Simulation summary

crystal, space group, case, functional, result, experimental value
hexagonal MoSSe, P6_3mc, "uniaxial strain ∥ [1-100]: +1.6%, transverse dimensions constant", PBE+D3(BJ), calculated band gap 0.68 eV, "MoSSe (P3m1): optical gap 1.78 eV (film, 1 layer, 0 K, photoluminescence of the neutral exciton)"
alpha-zirconium monosilicide, Pnma, "(001) biaxial strain, ε = +1.5%", r²SCAN, V/N 18.1 Å³ per atom, unstrained ZrSi (Pnma): volume 17.41 Å³/atom (diffraction)